Within r2SCAN, FeCaOSe in Cmc2_1 is found to have an rms vibrational amplitude of calcium along a single axis at T = 0 K of 0.051 Å, an rms vibrational amplitude of iron along a single axis at T = 0 K of 0.048 Å, an rms vibrational amplitude of oxygen along a single axis at T = 0 K of 0.058 Å and an rms vibrational amplitude of selenium along a single axis at T = 0 K of 0.044 Å.
Within r²SCAN+SOC, conduction-band electrons in ZnCd2Te2Se in Cmc2_1 is found to have a thermoelectric power (TEP) at 300 K with doping of 1e+18 per cubic centimetre of -209 μV K⁻¹ and a thermoelectric power (TEP) at 300 K with doping of 1e+19 per cubic centimetre of -69 μV K⁻¹.
Within r2SCAN, PdRuHf2Sb2 in I-42d (remark: signs depend on the cell's orientation) is found to have a d14 coefficient of 3.5 pC/N and a d36 coefficient of 4.6 pC/N.
VBiSr2O6 in Cmc2_1 was studied in r2SCAN, where its maximum squared thickness-shear coupling factor equals 1.1 %, its max. e31,f (clamped film) equals 0.30 C/m² and its largest energy harvesting figure of merit e_31,f²/ε equals 0.83 GPa.
When NH4NaPO3F·H2O (Pc) is measured, the volume is 9.63 Å³/atom (299 K, diffraction). Within r²SCAN+rVV10, NH4NaPO3F·H2O in Pc is found to have a V/N of 9.2 Å³ per atom.
Within r²SCAN+SOC, Ag3VSeS3 in R3m (remark: The undoped crystal's own electrons and holes change the coefficient by 10 μV/K or more up to 10¹⁸ per cm³ at 600 K and up to 10¹⁹ at 900 K, and the second set's often at heavier doping and lower temperature too. Those values hang on the gap, and on giving electrons and holes the same relaxation time. r2SCAN usually makes a gap too narrow. HSE06 gives these bands a gap of 1.67 eV) is found to have an intrinsic carrier density at 600 K of 2e+17 cm⁻³ and an intrinsic carrier density at 900 K of 5.6e+18 cm⁻³.
MoO(PO4) in Cc was studied in r²SCAN+U and HSE06 (remark: signs depend on the cell's orientation), where its piezoelectric modulus e11 equals -0.03 C/m², its piezoelectric modulus e12 equals -0.03 C/m², its piezoelectric modulus e13 equals 0.66 C/m², its piezoelectric modulus e15 equals 0.62 C/m², its piezoelectric modulus e24 equals -0.01 C/m² and its piezoelectric modulus e26 equals -0.01 C/m².
Conduction-band electrons in SnZnCa in P6_3/mmc was studied in r²SCAN+SOC (remark: The undoped crystal's own electrons and holes change the coefficient by 10 μV/K or more up to 10²¹ per cm³ at 300 K, up to 10²¹ at 600 K and up to 10²¹ at 900 K, and the second set's often at heavier doping and lower temperature too. Those values hang on the overlap, and on giving electrons and holes the same relaxation time. r2SCAN can close a real gap. HSE06 gives these bands no gap), where its thermoelectric power (TEP) at 900 K with doping of 1e+18 per cubic centimetre equals -57 μV K⁻¹, its thermoelectric power (TEP) at 900 K with doping of 1e+19 per cubic centimetre equals -58 μV K⁻¹, its thermoelectric power (TEP) at 900 K with doping of 1e+20 per cubic centimetre equals -68 μV K⁻¹ and its thermoelectric power (TEP) at 900 K with doping of 1e+21 per cubic centimetre equals -95 μV K⁻¹.